First-principles data

GGA-PBEsol gives Cu2CrBr6 (space group R-3) (on the lattice of Cu2MoBr6) a net moment of 0.36 μB/atom.

TASK gives ZrTiZn (space group I4mm) a density of states within about 0.2 eV of the Fermi level of 0.813 states/eV per atom and a mean Fermi velocity of 3.275 10⁵ m/s.

PET-MAD-S 1.6 (machine-learned potential) gives kesterite Ag2ZnGeS4 (space group I-4) a lowest optical phonon at the zone centre (negative if imaginary) of 31.23 cm⁻¹.

PET-MAD-S 1.6 (machine-learned potential) gives SrMgAl₃ (space group I4̄m2) a volume of 23.6 Å³/atom.

MACE-MPA-0 (machine-learned potential) predicts that CoCu₅Al₆ (space group C2/m) (remark: doubtful: it relaxed to a cell whose proportions differ from the given one's by over 8%) has a bulk modulus of 130 GPa.

r2SCAN+SOC predicts that ScZr3 (space group P4/mmm) (on the lattice of YZr3) has a density of states within about 0.2 eV of the Fermi level of 1.398 states/eV per atom and a mean Fermi velocity of 2.345 10⁵ m/s.

r²SCAN gives Al₅NAs₄ (space group Imm2) a volume of 19.8 Å³/atom.

As measured, AgGaS2 (I-42d) has a highest zone-centre phonon of 368 cm⁻¹ (a transverse E mode). HSE gives chalcopyrite AgGaS₂ (space group I4̄2d) (remark: without LO-TO splitting) a top optical phonon of 361 cm-1.